| formula | space group | system | method | remark | result | experiment |
|---|---|---|---|---|---|---|
| Ba2TiTaO6 | P4/mmm | - | PET-OMat-S (machine-learned potential) | without LO-TO splitting | highest phonon wavenumber at q = 0 (without LO–TO splitting) 557 cm⁻¹ | - |
| monoclinic Mn4CrSbO8 | C2 | - | PBE+U | - | mean atomic volume 12.5 Å^3/atom | - |
| rhombohedral CoNiO2 | R-3m | - | WC | - | electronic DOS in a window of about ±0.2 eV centered on the Fermi energy 0.667 states/eV per atom; mean magnitude of the group velocity on the Fermi surface 1.307 10⁵ m/s; spin polarisation of the electronic states near the Fermi level -99.61 %; highest spin moment of any atom 2.363 μB | - |
| B19′ NiTi | - | ε_biax = -4.5% in the (010) plane, all other strains zero | PET-MAD-S 1.6 (machine-learned potential) | - | min. optical phonon freq. at Γ (imag. as negative) 154.7 cm⁻¹ | - |
| AuBiNF | P3m1 | - | PBE+D3(BJ) | - | a-axis lattice constant 3.538 Å; lattice parameter c 6.906 Å; D_calc 9.734 g/cm³; mean NN distance 2.266 Å | - |
| hexagonal Co6TiSiGe5 | P6mm | uniaxial strain ε = +1.5% along [0001] | GGA-PBEsol | - | mean atomic volume 12.4 Å^3/atom | - |
| Ag5In4Sn | Cm | - | PET-OMat-S (machine-learned potential) | doubtful: it relaxed to a cell whose proportions differ from the given one's by over 8% | min. optical phonon freq. at Γ (imag. as negative) 26.74 cm⁻¹ | - |
| trigonal CdZnTe2 | P3m1 | uniaxial strain ε = +1.5% along [11-20] | PET-MAD-S 1.6 (machine-learned potential) | - | E_strain 0.899 meV atom⁻¹; uniaxial stress (+ tensile, − compressive) 0.630 GPa | - |
| Ge3Si7 | R3m | - | MACE-MPA-0 (machine-learned potential) | - | min. optical phonon freq. at Γ (imag. as negative) 59.63 cm⁻¹ | - |
| cubic CdZn3Te4 | P-43m | - | PBE+D3 | - | mean atomic volume 30.0 Å^3/atom | - |
| rhombohedral PbGa2ZrO6 | R32 | - | PBE0@PBE | - | calculated E_gap 4.00 eV | - |
| tetragonal Nb4Pd3P8 | P-4m2 | pressurized to 6 GPa | GGA-PBE | - | electronic DOS in a window of about ±0.4 eV centered on the Fermi energy 0.407 states/eV per atom | - |
| Ge2SSe | R-3m | - | PET-OMat-S (machine-learned potential) | - | elastic tensor component C44 50.77 GPa; Poisson's ratio (Hill) 0.254; polycrystalline longitudinal elastic wave velocity v_l 4.549 km s⁻¹; transverse sound velocity v_t of the polycrystalline aggregate 2.614 km s⁻¹; Debye characteristic temperature from elastic data 311.1 K | - |
| HfZr2TiO8 | I-42m | -1.5% uniaxial strain along [100] | SevenNet-l3i5+D3(BJ) (machine-learned potential) | - | mean atomic volume 11.0 Å^3/atom | - |
| monoclinic HfZrAs2P2 | Pm | uniaxial strain ε = -1.2% along [100] | GGA-PBE | - | maximum first-shell bond length around arsenic 2.960 Å; mean strain normal to the load axis 0.312 % | - |
| orthorhombic Y3InN4 | Cmmm | - | MS2 | doubtful: it includes the strain energy of another functional's geometry | total energy with respect to the C2/m configuration with 42% unlike-atom pairs 1.478 meV atom⁻¹ | - |
| trigonal Ga5In3N8 | P3m1 | - | GGA-PBE | - | E_f -0.16 eV atom⁻¹ | - |
| HfZr3 | P63/mmc | -1.6% biaxial strain in the (0001) plane | GGA-PBEsol | - | calculated E_gap 0.00 eV | - |
| orthorhombic Mo2GeSi3 | Aem2 | - | PET-OMAD-S (machine-learned potential) | - | mean atomic volume 13.7 Å^3/atom | - |
| trigonal CaMg2PBi | P3m1 | - | GGA-PBE | - | electron effective mass m* 0.12 m_0 | - |
| trigonal HfSnSe4 | P-3m1 | - | PBE+D3(BJ) | - | calculated lowest direct bandgap 0.960 eV | - |
| MnCoPtNi | Pmmm | +3% biaxial strain in the (001) plane | GGA-PBE | - | magnetic moment per atom 1.34 Bohr magnetons per atom | - |
| tetragonal NaGdO2 | I41/amd | - | PBEsol+U | - | highest spin moment of any atom 6.849 μB | - |
| Sc5Al3N8 | R-3m | at 12 GPa | GGA-PBEsol | doubtful: the gap is so narrow that the bands may be inverted | electron effective mass m* 0.29 m_0 | - |
| hexagonal WP (tungsten phosphide) | P-6m2 | biaxially strained by +3% in the (0001) plane | GGA-PBEsol | - | mean atomic volume 14.8 Å^3/atom | unstrained WP (Pnma): volume 14.39 Å³/atom (diffraction) |
| rhombohedral GaInO3 | R32 | +1.5% strain along [0001], no Poisson relaxation | GGA-PBEsol | - | E_strain 1.743 meV atom⁻¹; uniaxial stress (+ tensile, − compressive) 3.803 GPa | - |
| hexagonal PdNi2 | P63/mmc | pressurized to 7.5 GPa | PET-OMat-S (machine-learned potential) | - | mean atomic volume 12.2 Å^3/atom | - |
| rhombohedral GaSc4N5 | R-3m | - | GGA-PBE | - | orientationally averaged effective hole mass (harmonic average) 0.638 m_0; VRH shear modulus G 120.1 GPa; Young's modulus E in the Hill approximation 300.0 GPa; elastic tensor component C11 396.6 GPa; elastic tensor component C12 116.8 GPa | - |
| orthorhombic In2TlGaTe4 | I222 | - | MS2 | - | calculated E_gap 0.00 eV | - |
| trigonal Re2S3Se | P3m1 | - | PBE+D3(BJ) | - | electronic DOS in a window of about ±0.2 eV centered on the Fermi energy 0.760 states/eV per atom | - |
| TiSn3S4Te4 | R3m | - | GGA-PBEsol | - | calculated E_gap 0.00 eV | - |
| trigonal Fe2Ni | P-3m1 | - | GGA-PBEsol | - | mean atomic volume 11.0 Å^3/atom | - |